Computed values

## SrMnBi2 [P4/nmm]
PBE results
V/N: 31.4 Å³ per atom
lab value: SrMnBi2 (I4/mmm): volume = 30.32 Å³/atom (diffraction)

## TaNbP2 [Fmm2]
PET-OMat-S (machine-learned potential) results
V/N: 16.1 Å³ per atom

## 1T-SnSe2 [P-3m1], -1% biaxial strain in the (0001) plane
LDA results
V/N: 24.5 Å³ per atom
lab value: unstrained SnSe2 (P-3m1): volume = 25.73 Å³/atom (diffraction)

## gamma-TiAl [P4/mmm], at 1.5 GPa
PBEsol results
V/N: 15.6 Å³ per atom

## Sc3In2Ga3 [P-6m2]
PET-OMat-S (machine-learned potential) results
V/N: 21.7 Å³ per atom

## YPbPO [P4/mmm]
PBE results
V/N: 21.0 Å³ per atom

## PbSn2C3 [P3m1]
PET-OMat-S (machine-learned potential) results
V/N: 17.2 Å³ per atom

## In4GaAlAs6 [P3m1], +0.8% biaxial strain in the (0001) plane
LDA results
V/N: 26.0 Å³ per atom

## In2Al4NSb5 [P3m1]
PET-OMAD-S (machine-learned potential) results
V/N: 27.4 Å³ per atom

## HgMnTe2 [P-4m2], -0.75% biaxial strain in the (001) plane
LDA results
V/N: 30.8 Å³ per atom

## layered LiCoO2 [R-3m], +1.5% uniaxial strain along [0001]
PET-OMAD-S (machine-learned potential) results
V/N: 8.0 Å³ per atom
lab value: unstrained LiCoO2 (R-3m): volume = 8.06 Å³/atom (diffraction)

## RbScSiO4 [P63]
MACE-MPA-0 (machine-learned potential) results
V/N: 18.2 Å³ per atom